Compound & Space group & System & Functional & Remark & Result & expt. \\
\hline
ZrTa$_4$C$_5$ & I4/m, tetragonal & neutral oxygen interstitial, pure-element reservoirs, 30-atom supercell & MACE-MPA-0 (machine-learned potential) & - & E$_{form}$ 1.9 eV & - \\
polar orthorhombic hafnium dioxide(100) slab & Pca2$_1$, orthorhombic & 7.8 Å thick film & GGA-PBE & - & electron affinity 2.9 eV & HfO2 (phase not stated): electron affinity = 2.7 eV \\
CSi$_7$(010) slab & Cm, monoclinic & 7.3 Å thick film & r2SCAN meta-GGA & - & DOS near E$_F$ (about ±0.2 eV) 0.161 states/eV per atom & - \\
ScGa2AlO6 & R3 & Sn substituting for Al, 1 in 4 & r2SCAN meta-GGA & - & energy of substitution 6.7 eV & - \\
W$_2$MoS$_3$Se$_3$ & - & sulfur-site bromine (site 2 of 3) in a sheet, 1 out of 9 & HSE06@PBE & - & valence band maximum below the vacuum level 4.1 eV & - \\
SrCaNb$_2$O$_6$ & P4mm, tetragonal & - & GGA-PBE & - & DOS near E$_F$ (about ±0.4 eV) 0.254 states/eV per atom & - \\
magnesium metasilicate(11$\bar{2}$0) slab & R3c, rhombohedral & 7.3 Å thick film & GGA-PBEsol & - & valence band maximum below the vacuum level 6.8 eV & - \\
TaNbV2O10 & P1 & - & PET-OMAD-S (machine-learned potential) & - & modulus of rigidity (Hill average) 35.42 GPa; modulus of elasticity (Hill average) 97.87 GPa; highest zone-center phonon frequency of the computed cell 1025 cm⁻¹; energy of mixing ΔE$_{mix}$ (reference states: NbVO$_5$ and TaVO$_5$, both in space group Cm) 1.988 meV/atom & - \\
germanium & - & - & AM05 & - & DOS near E$_F$ (about ±0.4 eV) 0.030 states/eV per atom & - \\
Sn2GeSiO8 & I-4 & neutral Sn vacancy (8-fold site), 24-atom cell & GGA-PBEsol & - & total magnetization of the cell 4 μ_B; largest on-site spin moment 0.449 μ_B & - \\
ordered Mg$_{0.8}$Zn$_{0.2}$O & C2/m, monoclinic & - & r2SCAN meta-GGA & - & calculated widest DOS gap near the Fermi level E$_F$ 4.296 eV; calculated ε(lowest unoccupied) − ε(highest occupied) 4.296 eV & - \\
2H-tungsten telluride & P6$_3$/mmc, hexagonal & neutral tellurium vacancy defect, (0001)-oriented, in-plane biaxial strain of -1.5%, supercell size 24 atoms & rev-vdW-DF2 & - & average nearest-neighbor outward relaxation at the defect site -0.195 angstrom; largest host-atom relaxation distance 0.245 angstrom & - \\
InSb & - & (100) film, about 12 Å thick, with As for the outermost Sb & rev-vdW-DF2 & - & vacuum work function 4.8 eV & - \\
HgZnSeTe & P3m1, trigonal & - & Stillinger-Weber (force field) & - & min. optical phonon freq. at Γ (imag. as negative) 57.67 cm⁻¹ & - \\
MoWReS6 & Cm & - & PBE+D3(BJ) & - & enthalpy of formation -0.8 eV per atom & - \\
bismuth oxytelluride(101) slab & I4/mmm, tetragonal & 3.8 Å thick film & GGA-PBEsol & - & average distance from each atom to its closest neighbor 2.305 angstrom; slab thickness d between the centres of the outermost atoms 1.928 angstrom; separation of the closest pair of atoms 2.107 angstrom & - \\
TiMo & - & (010)-oriented slab, t$_{film}$ ≈ 12 Å, surface ∥ parent {110}_cubic, outermost Ti → Ni & GGA-PBE & - & net magnetization 0.1 μB/atom & - \\
WSTe & Cm, monoclinic & two-dimensional (2D) nanosheet, 2-layer & MACE-MPA-0+D3(BJ) (machine-learned potential) & - & cleavage energy E$_{cl}$ 0.6 J/m² & - \\
NiAgIn$_4$(100) slab & I422, tetragonal & 10.2 Å thick film & GGA-PBE & - & vacuum work function 3.8 eV & - \\
Sc$_2$GeSiO$_7$ & Cm, monoclinic & - & optB86b-vdW & doubtful & reciprocal of the direction-averaged inverse hole effective mass 3.040 m_0 & - \\
ordered Ta$_{0.5}$Nb$_{0.5}$C & P$\bar{6}$m2, hexagonal & niobium-site hafnium, 25% Hf-doped & BLYP & - & DOS near E$_F$ (about ±0.4 eV) 0.704 states/eV per atom & - \\
gallium monosulfide & R3m, rhombohedral & two-dimensional (2D) nanosheet, 4-layer & HSE06@PBE & - & calculated band gap 2.4 eV & GaS (3-layer polytype, R3m): band gap = 2.53 eV (nanostructure, optical) \\
Ta$_2$Co & I4/mcm, tetragonal & - & GGA-PBEsol & - & length of lattice vector a 6.059 angstrom; unit-cell parameter c 4.920 angstrom; calculated density 15.48 g/cc; average distance from each atom to its closest neighbor 2.543 angstrom; separation of the closest pair of atoms 2.460 angstrom & a = 6.116, c = 4.969 Å (diffraction) \\
PbSnSe$_2$(11$\bar{2}$0) slab & R$\bar{3}$m, rhombohedral & 17.3 Å thick film & HSE06 hybrid DFT & - & calculated E$_g$^dir 0.992 eV & - \\